DFT results

## monoclinic titanium orthosilicate in C2, No. 5, N_O (site 1 of 2), biaxial ε∥ = +0.5% in (110) ({100} in cubic indices), 25% N
DFT (PBE) results
lattice constant a: 8.149 Å
lattice constant b: 7.990 Å
lattice constant c: 5.712 Å
mean distance from the doped site to its 2 nearest neighbours: 1.783 Å
change in volume per atom: 3.257 %

## tetragonal spinel lithium zinc niobate, Li_Nb⁰, cell size N_atoms = 28
DFT (PBE) results
net spin moment of the cell: 4 μB
largest spin moment on one atom: 1.014 μB

## SnGeO4 in Pmmm
DFT (PBEsol) results
shear modulus (Hill average): 98.17 GPa
Young's modulus (Hill average): 253.8 GPa
Poisson's ratio (Hill average): 0.292
longitudinal speed of sound in a polycrystal: 7.183 km/s
transverse speed of sound in a polycrystal: 3.890 km/s
elastic Debye temperature: 583.0 K

## rock-salt YN in Fm-3m
r2SCAN meta-GGA results
volume: 14.7 Å³/atom
measured: volume = 14.50 Å³/atom (diffraction)

## monoclinic ordered Hf0.5Zr0.5SeTe in C2/m, No. 12, sheet, 2-layer-thick film
PBE+D3(BJ) results
cleavage energy: 0.50 J/m2

## monoclinic Li2FeCoO4 (lithium iron cobalt oxide) in C2/m, No. 12, (010) surface, slab thickness = 4.2 Å
PBE+U results
ionization energy: 4.45 eV

## bixbyite In2O3 in Ia-3, neutral In vacancy (site 2 of 2), 40-atom cell, O-rich
MACE-MPA-0 (machine-learned potential) results
defect formation energy: 3.24 eV

## xenotime-type scandium phosphate, Si_P, site fraction 1/6
DFT (PBE) results
lattice constant a: 6.677 Å
lattice constant c: 5.867 Å
mean distance from the doped site to its 4 nearest neighbours: 1.635 Å
change in volume per atom: 0.871 %

## rhombohedral ordered In0.8Ga0.2P0.6Sb0.4 in R3m, No. 160, (11-20) surface, slab thickness = 6.4 Å
TPSS results
ionization energy: 4.94 eV

## cubic Fe-Ir-Al compound FeIrAl2 in Fm-3m, No. 225, (110) surface, slab thickness = 4.1 Å
DFT (PBEsol) results
surface energy: 2.29 J/m2

## hexagonal TiMo3N4 (titanium molybdenum nitride) in P-6m2, No. 187, Sb_Mo (site 2 of 2), site fraction 1/12
DFT (PBE) results
remark: doubtful: it includes the strain energy of another functional's geometry
substitution energy: 4.62 eV

## MgLu2Ga in Fm-3m, (110) surface, 5.0 Å film
SevenNet-0 (machine-learned potential) results
surface energy: 0.77 J/m2

## monoclinic indium monoselenide, sheet, 3-layer-thick film
HSE06@PBE results
computed smallest direct gap: 2.135 eV
measured: bulk InSe (hexagonal layered): smallest direct gap = 1.4 eV

## rutile titanium dioxide in P42/mnm, No. 136, (001) surface, slab thickness = 8.8 Å
HSE03 results
computed smallest direct gap: 3.842 eV
measured: bulk TiO2 (rutile, P42/mnm): smallest direct gap = 3.2 eV

## B20 CoGe in P213, (001) surface, 9.3 Å film
DFT (PBE) results
surface energy: 1.29 J/m2

## hexagonal SrCuP (strontium copper phosphide) in P63/mmc, No. 194, v_Sr⁰, cell size N_atoms = 24
DFT (PBE) results
density of states within about 0.4 eV of the Fermi level: 0.216 states/eV per atom

## rhombohedral Bi2 Mn1 S2 Te2 in R3m, No. 160, sheet, 2-layer-thick film
DFT-LDA results
largest spin moment on one atom: 4.556 μB

## tetragonal ordered W0.5Mo0.5O3 in P4cc, No. 103, vanadium dopant on a tungsten site, site fraction 1/4
LAK results
largest spin moment on one atom: 0.174 μB

## B1 yttrium bismuthide, (001) surface, slab thickness = 12.5 Å
DFT (PBE) results
density of states within about 0.2 eV of the Fermi level: 0.138 states/eV per atom

## monoclinic TiSnSe4 (titanium tin selenide) in P2/m, No. 10, sheet, 2-layer-thick film
PBE+D3(BJ) results
cleavage energy: 0.44 J/m2

## trigonal V2N3 (vanadium nitride) in P-3m1, No. 164, Ni_V, site fraction 1/14
r2SCAN meta-GGA results
substitution energy: 3.36 eV

## thortveitite-type yttrium disilicate
optB88-vdW results
energy of formation: -3.46 eV/atom

## CdHgI4 in P-4m2, Te substituting for I (next to 2 Cd), 1 in 16
PBE+D3(BJ) results
lattice constant a: 4.417 Å
lattice constant c: 12.28 Å
mean distance from the doped site to its 2 nearest neighbours: 2.768 Å
change in volume per atom: -1.145 %

## θ-Al2O3 in C2/m
MACE-MPA-0+D3(BJ) (machine-learned potential) results
energy of formation: -3.23 eV/atom
measured: Al2O3 (corundum, R-3c): formation enthalpy = -1675.7 kJ/mol, or -3.4735 eV/atom (single crystal, 298.15 K, combustion calorimetry)

## Ca4Te3Se in Pm-3m, neutral Ca vacancy (next to 6 Te), 32-atom cell
DFT (PBEsol) results
mean outward shift of the defect site's first shell of neighbours: -0.019 Å
largest shift of a host atom: 0.038 Å

## tetragonal Th-Cu compound Th2Cu in I4/mcm, No. 140
r2SCAN meta-GGA results
lattice constant a: 7.316 Å
lattice constant c: 5.710 Å
measured: a = 7.28, c = 5.75 Å (C16)

## B2 TiRu, (110) surface, slab thickness = 13.1 Å
r2SCAN meta-GGA results
remark: doubtful: it includes the strain energy of another functional's geometry
surface energy: 2.80 J/m2

## tetragonal Cu-Ni compound CuNi in P4/mmm, No. 123, (110) surface, slab thickness = 7.0 Å
DFT (PBEsol) results
density of states within about 0.2 eV of the Fermi level: 1.148 states/eV per atom
spin polarisation near the Fermi level: -65.52 %
largest spin moment on one atom: 0.760 μB

## byströmite (magnesium antimonate), v_Mg⁰, cell size N_atoms = 36
revTPSS results
remark: doubtful: the moment doesn't fit the electron count, so bands are partly filled on this k-mesh
net spin moment of the cell: 1.11 μB
largest spin moment on one atom: 0.369 μB

## rhombohedral TiW2B6 (titanium tungsten boride) in R-3m, No. 166
r²SCAN+SOC results
density of states within about 0.4 eV of the Fermi level: 0.365 states/eV per atom

## tetragonal Zr-Ga compound ZrGa3 in I4/mmm, No. 139, (100) surface, slab thickness = 3.9 Å
SevenNet-l3i5 (machine-learned potential) results
surface energy: 1.27 J/m2

## tetragonal ordered K0.5Na0.5BrF4 in I422, No. 97, Li_i⁰, 24 atoms per supercell, pure elements as reference
DFT (PBE) results
defect formation energy: -2.51 eV